Crystal & Symmetry & System & Functional & Remark & Result & expt. \\
\hline
In$_4$AuNiLa$_{12}$ & P$\bar{6}$2m & - & HSE06 hybrid DFT & - & density of states within about 0.4 eV of the Fermi level 0.945 states/eV per atom & - \\
Ti$_6$C$_5$S & C2/m & at p = 6 GPa & r2SCAN meta-GGA & - & density of states within about 0.4 eV of the Fermi level 0.280 states/eV per atom & - \\
Cr$_2$CuSe$_4$ & Fd$\bar{3}$m & -2.25% [111] uniaxial strain & DFT-LDA & - & density of states within about 0.4 eV of the Fermi level 0.349 states/eV per atom; spin polarisation near the Fermi level 68.08 %; largest spin moment on one atom 3.060 μB & Cr2CuSe4 (Fd-3m): ordered moment 2.64 μB (for Cr, by polarised neutron diffraction, on a single crystal) \\
CoAg3Au2Sn8 & Pm & - & DFT-LDA & - & density of states within about 0.4 eV of the Fermi level 0.458 states/eV per atom & - \\
SnNi$_5$ & R32 & ferromagnetic (10$\bar{1}$0) planes stacked antiferromagnetically & TM & - & density of states within about 0.4 eV of the Fermi level 1.515 states/eV per atom; largest spin moment on one atom 0.000 μB & - \\
Nb2SnReSe8 & Cm & +2.25% uniaxial strain along [010] & GAM & - & density of states within about 0.4 eV of the Fermi level 0.417 states/eV per atom & - \\
PtIrCoTi & P4$_2$22 & - & DFT-LDA & - & density of states within about 0.4 eV of the Fermi level 1.142 states/eV per atom; spin polarisation near the Fermi level -40.29 %; largest spin moment on one atom 1.304 μB & - \\
BiPd$_6$Ca & Cmmm & P4/mmm configuration & DFT (PBEsol) & - & density of states within about 0.4 eV of the Fermi level 0.562 states/eV per atom & - \\
In$_3$ZnAu$_2$ & Pn$\bar{3}$m & - & r2SCAN meta-GGA & - & density of states within about 0.4 eV of the Fermi level 0.331 states/eV per atom & - \\
W$_2$Ca$_3$O$_7$ & I4/mmm & - & TASK & - & density of states within about 0.4 eV of the Fermi level 0.324 states/eV per atom & - \\
Ta12FeOs3 & I4/mmm & - & DFT (PBEsol) & - & density of states within about 0.4 eV of the Fermi level 0.574 states/eV per atom; spin polarisation near the Fermi level 10.57 %; largest spin moment on one atom 1.086 μB & - \\
FeTl5Cd & Ama2 & - & DFT (PBEsol) & - & density of states within about 0.4 eV of the Fermi level 0.720 states/eV per atom; spin polarisation near the Fermi level -42.46 %; largest spin moment on one atom 2.706 μB & - \\
Al$_4$Rh$_5$Ti$_3$ & Pmm2 & - & BEEF-vdW & - & density of states within about 0.4 eV of the Fermi level 0.607 states/eV per atom & - \\
Mn$_6$Te$_5$S & R32 & - & PBEsol+SOC & not the ground state & density of states within about 0.4 eV of the Fermi level 0.928 states/eV per atom; largest spin moment on one atom 3.382 μB; largest orbital moment on one atom, in size 0.037 μB & - \\
dicobalt boride & I4/mcm & ferromagnetic (001) planes stacked antiferromagnetically & PBEsol+SOC & - & density of states within about 0.4 eV of the Fermi level 1.441 states/eV per atom; largest spin moment on one atom 0.353 μB; largest orbital moment on one atom, in size 0.019 μB; energy relative to the ferromagnetic start 51.10 meV per Co atom & Co2B (tetragonal CuAl2-type, I4/mcm): ordered moment 0.8 μB (for Co) \\
NiRu$_3$MoSi$_7$ & Pmm2 & - & vdW-DF2 & - & density of states within about 0.4 eV of the Fermi level 0.460 states/eV per atom & - \\
Al$_2$Au$_6$Ni$_3$Ir & P3m1 & - & r2SCAN+rVV10 & - & density of states within about 0.4 eV of the Fermi level 0.611 states/eV per atom & - \\
Mo$_2$WO$_8$ & P$\bar{3}$m1 & (001) biaxial strain, ε = +2% & HSE06 hybrid DFT & - & density of states within about 0.4 eV of the Fermi level 0.212 states/eV per atom & - \\
Co$_6$Nb$_7$ mu phase & - & - & HSE06 hybrid DFT & - & density of states within about 0.4 eV of the Fermi level 0.671 states/eV per atom & - \\
Al$_2$AuPd & P4/mmm & - & r2SCAN meta-GGA & - & density of states within about 0.4 eV of the Fermi level 0.225 states/eV per atom; energy relative to the P-3m1 structure -93.55 meV/atom & - \\
vanadium(V) sulfide & P2$_1$/m & - & rMS-RPBEl & - & density of states within about 0.4 eV of the Fermi level 0.178 states/eV per atom & - \\
SnCr$_2$Ag$_2$S$_6$ & C2/m & C2/m site ordering, fraction of unlike pairs = 33% & DFT (PBEsol) & - & density of states within about 0.4 eV of the Fermi level 0.256 states/eV per atom; spin polarisation near the Fermi level 57.98 %; largest spin moment on one atom 2.813 μB & - \\
Ni$_8$As$_2$P & C2/m & (001) biaxial strain, ε = +1.6% & HISS & - & density of states within about 0.4 eV of the Fermi level 0.282 states/eV per atom & - \\
Sn$_3$ZrS$_7$Te & P3m1 & - & optB88-vdW & - & density of states within about 0.4 eV of the Fermi level 0.195 states/eV per atom & - \\
W$_3$VO$_8$ & Pmmm & - & mBEEF & - & density of states within about 0.4 eV of the Fermi level 0.411 states/eV per atom & - \\
Y2Ni8SiGe & Immm & - & DFT (PBEsol) & - & density of states within about 0.4 eV of the Fermi level 0.647 states/eV per atom & - \\
ZrCo6Ge4Si2 & P-6m2 & +3% biaxial strain in the (0001) plane & r2SCAN meta-GGA & - & density of states within about 0.4 eV of the Fermi level 0.580 states/eV per atom; energy relative to the unstrained cell 22.60 meV/atom; mean in-plane stress, positive in tension 9.277 GPa & - \\
Ag$_2$V & C2/m & - & r2SCAN meta-GGA & - & density of states within about 0.4 eV of the Fermi level 0.581 states/eV per atom & - \\
Cu$_3$Pt$_4$Co & I4/mmm & - & HSE06 hybrid DFT & - & density of states within about 0.4 eV of the Fermi level 0.371 states/eV per atom; largest spin moment on one atom 2.540 μB & - \\
Hf3NbO8 & Cmmm & +4.5% uniaxial strain along [010], other dimensions held & DFT (PBEsol) & - & density of states within about 0.4 eV of the Fermi level 0.408 states/eV per atom; energy relative to the unstrained cell 32.40 meV/atom; uniaxial stress, positive in tension 21.48 GPa & - \\
CMn2 & C2/m & spins 90° spiral & DFT (PBEsol) & - & density of states within about 0.4 eV of the Fermi level 1.060 states/eV per atom; largest spin moment on one atom 1.328 μB; energy relative to the parallel start 41.13 meV per Mn atom & - \\
Zr$_3$Y$_5$N$_8$ & R$\bar{3}$m & - & BLYP & - & density of states within about 0.4 eV of the Fermi level 0.218 states/eV per atom & - \\